{"compound": "Ag₂KPCl₆", "space_group": "R3", "system": "biaxial ε∥ = +1%, (0001) plane", "method": "HSE", "volume [A^3/atom]": 32.0}
{"compound": "CsIO₃ (caesium iodate)", "space_group": "R3m", "lab value": "volume 20.37 Å³/atom (296 K, diffraction)", "method": "PET-OMat-S (machine-learned potential)", "volume [A^3/atom]": 21.9}
{"compound": "HfTi5Sn2O", "space_group": "Cm", "method": "SevenNet-0 (machine-learned potential)", "volume [A^3/atom]": 16.7}
{"compound": "Cr₆ZrGe₆", "space_group": "P6/mmm", "system": "ε_[0001] = -2.25%, uniaxial", "method": "r²SCAN", "volume [A^3/atom]": 13.6}
{"compound": "La2Ni4Sb2CN", "space_group": "C2/m", "system": "-1.5% uniaxial strain along [010]", "method": "PET-OMAD-S (machine-learned potential)", "volume [A^3/atom]": 16.1}
{"compound": "LiNGeO", "space_group": "R-3", "method": "GGA-PBEsol", "volume [A^3/atom]": 13.2}
{"compound": "CdS", "space_group": "R3m", "system": "at 4.5 GPa", "lab value": "CdS (F-43m) at ambient pressure: volume 24.81 Å³/atom (diffraction)", "method": "r²SCAN", "volume [A^3/atom]": 23.8}
{"compound": "AlYLa₂O₆", "space_group": "I4/m", "method": "MACE-MPA-0 (machine-learned potential)", "volume [A^3/atom]": 13.2}
{"compound": "Bi₂Ag₃", "space_group": "C2/m", "method": "GGA-PBEsol", "volume [A^3/atom]": 22.6}
{"compound": "Fe2Pt7", "space_group": "Fmmm", "method": "r²SCAN", "volume [A^3/atom]": 14.8}
{"compound": "PdNiPt₈La₂", "space_group": "P6₃/mmc", "method": "GGA-PBEsol", "volume [A^3/atom]": 17.8}
{"compound": "ZnCs₂Cl₃F₂", "space_group": "Amm2", "system": "ε_[010] = +0.5%, uniaxial", "method": "r²SCAN", "volume [A^3/atom]": 27.4}